DFT results

PBE predicts that Pd2MnSn (space group Fm-3m) has a calculated density of 9.68 g cm⁻³, an energy above the lowest-energy combination of other phases of 22 meV atom⁻¹, an E_coh per atom of 4.01 eV/atom and a N(EF) of 0.44 per eV per atom.

r2SCAN gives rhombohedral RbSrBi (space group R-3m, No. 166) a volume of 48.4 Å³/atom.

PBE predicts that orthorhombic Pd9Se (space group Cmmm, No. 65) has a formation energy from the elements of -0.06 eV/atom.

r2SCAN predicts that hexagonal LaAuSb (space group P63/mmc, No. 194) has a calculated density of 9.34 g cm⁻³, an E_coh per atom of 4.42 eV/atom and a N(EF) of 0.037 per eV per atom.

r²SCAN+U predicts that monoclinic Fe4F13 (space group C2/m, No. 12) has a formation energy from the elements of -2.42 eV/atom.

PBE predicts that cubic In7GeIrO8 (space group F-43m, No. 216) has a net spin moment of 0.00 μB/atom.

HSEsol gives hexagonal KMo3S3 (space group P63/m, No. 176) a net spin moment of 0.04 μB/atom.

the Bethe-Salpeter equation (on r²SCAN's bands) gives monoclinic CdB2O4 (space group P21/c, No. 14) a BSE binding energy of the lowest singlet exciton of 0.705 eV, an energy separation from S1 to the first bright excitonic state of 455 meV, an E(first non-dark singlet) − E(S1) of 455 meV, a first bright exciton's total oscillator strength of 0.98 per nm³, an oscillator strength of the first bright exciton along its strongest polarization direction of 2.9 per nm³ and a ΔEST of 124.2 meV.

r2SCAN predicts that monoclinic BiO2 (space group C2/c, No. 15) has a calculated density of 9.34 g cm⁻³, an energy above the lowest-energy combination of other phases of -1 meV atom⁻¹ and an E_coh per atom of 3.75 eV/atom.

PBE gives orthorhombic BaNdB8 (space group Cmmm, No. 65) (remark: 4f levels left out) a calculated band gap of 0.00 eV.

HSE06 gives orthorhombic K2NiSe2 (space group Immm, No. 71) a calculated minimum vertical gap between the valence and conduction bands of 2.67 eV.

r²SCAN+rVV10 gives CrTiO4 (space group I-4m2) (remark: the magnetic order is undecided) a net spin moment of 0.33 μB/atom.

evGW0 from r²SCAN gives orthorhombic Na2ZnS2 (space group Ibam, No. 72) an Eg^dir (evGW₀) of 4.67 eV.

RPBE predicts that TaPO2N2 (space group I41md) (compare: mixture) has an Eg (RPBE) of 1.81 eV.

r2SCAN gives orthorhombic Ba2YCu2CoO7 (space group Pmmm, No. 47) a formation energy from the elements of -2.15 eV/atom.

r2SCAN gives AgIn5S8 (space group F-43m) a formation energy from the elements of -0.72 eV/atom.

r2SCAN gives cubic Cs2CeBr6 (space group Fm-3m, No. 225) a calculated band gap of 1.47 eV.

r²SCAN+U predicts that monoclinic Ag3V2F14 (space group C2/m, No. 12) (remark: the magnetic order is undecided) has a net spin moment of 0.05 μB/atom.

HSE06 gives rhombohedral ZrI3 (space group R32, No. 155) a calculated band gap of 1.27 eV.

PBE predicts that NaCl-type HfB has a formation energy from the elements of -0.42 eV/atom. In the lab, HfB (phase not stated) shows a formation enthalpy of -1.02 eV/atom (298 K).

PBE gives Rb2MnCl4 (space group I4/mmm) a maximum local magnetic moment of 4.29 μB, a saturation magnetic polarisation Js of 0.00 T and an energetic preference for ferromagnetism over the lowest-lying alternative ordering of -74 meV per magnetic atom. Measurements on it find an ordered moment of 4.4 μB (tetragonal, for Mn, 4.2 K).

r²SCAN+rVV10 gives orthorhombic PbZrF6 (space group Cmme, No. 67) an energy cost of F2 loss of 8.04 eV per molecule and a weight fraction released as F2 in the first step of 9.2 %.

PBE gives tetragonal Ba2MgGe2 (space group P4/mbm, No. 127) a net spin moment of 0.00 μB/atom.

r²SCAN+rVV10 gives monoclinic CoRh2Se4 (space group C2/m, No. 12) a net spin moment of 0.00 μB/atom.

r2SCAN predicts that orthorhombic ThIn (space group Cmcm, No. 63) has a formation energy from the elements of -0.39 eV/atom.

r2SCAN predicts that LaNi9Si4 (space group I4/mcm) has a net spin moment of 0.00 μB/atom.

the learned potential PET-MAD, at its own relaxed structure and not DFT's gives rhombohedral RePt3 (space group R-3m, No. 166) a MLIP-optimized volume of 15.12 Å³/atom, a formation energy after relaxation with a machine-learned potential only of -0.034 eV/atom and an energy above the convex hull after relaxation with a machine-learned potential alone of 62 meV atom⁻¹.

PBE gives cubic ErTmAu2 (space group Fm-3m, No. 225) a formation energy from the elements of -0.90 eV/atom.

PBE gives CsInF4 (space group P4/mmm) a volume of 20.9 Å³/atom.

r2SCAN gives monoclinic SbAsO3 (space group P21/c, No. 14) a calculated minimum vertical gap between the valence and conduction bands of 4.07 eV.

HSE06 gives hexagonal BaBiTaO6 (space group P-6c2, No. 188) a calculated minimum vertical gap between the valence and conduction bands of 2.95 eV.

r²SCAN+U+rVV10 gives rhombohedral FeCl3 (space group R-3c, No. 167) a volume of 21.1 Å³/atom. When FeCl3 (R-3) is measured, the volume is 23.12 Å³/atom (diffraction).